8H-ZnS in P63mc, V substituting for Zn (site 2 of 4), 1 in 24
functional: HSE
remark: doubtful
calculated largest Eg near the Fermi energy: 1.511 eV
observed: undoped ZnS (8H, P63mc): band gap = 3.83 eV

YSc4In3N8 in P2/m, Lu_Sc (site 2 of 2), substitution level 1/12
functional: r2SCAN+SOC
calculated largest Eg near the Fermi energy: 1.477 eV
calculated occupied-unoccupied gap: 1.477 eV

In6Al2P7Sb in R3m, P_In^{×} (site 4 of 6), 48-site supercell
functional: LC-ωPBE
calculated largest Eg near the Fermi energy: 4.879 eV
calculated occupied-unoccupied gap: 4.879 eV

MgZn7O8 in Cm, V_Zn^{×} (site 5 of 7), 32-site supercell
functional: DD-RSH-CAM
remark: doubtful
calculated largest Eg near the Fermi energy: 1.725 eV

In6Ga2Se7S in P3m1
functional: HSE06+D3(BJ)
calculated largest Eg near the Fermi energy: 1.150 eV
calculated occupied-unoccupied gap: 1.150 eV

TlSe-type KInS2, Hg_In, substitution level 1/8
functional: PBEsol+D3(BJ)
calculated largest Eg near the Fermi energy: 1.986 eV
calculated occupied-unoccupied gap: 0.000 eV

Cu3Nb2O8 in P-1, Mo_Nb, substitution level 1/4
functional: SOGGA11
remark: not the ground state; doubtful: the moment doesn't fit the electron count, so bands are partly filled on this k-mesh
calculated largest Eg near the Fermi energy: 0.850 eV
calculated occupied-unoccupied gap: 0.000 eV
observed: Cu3Nb2O8 (P-1): band gap = 2.5 eV (film, 145 nm, 295 K, UV-vis absorption edge)

NaBaGaF6 in P312, Ag_Na, substitution level 1/6
functional: HSEsol
calculated largest Eg near the Fermi energy: 5.516 eV
calculated occupied-unoccupied gap: 5.516 eV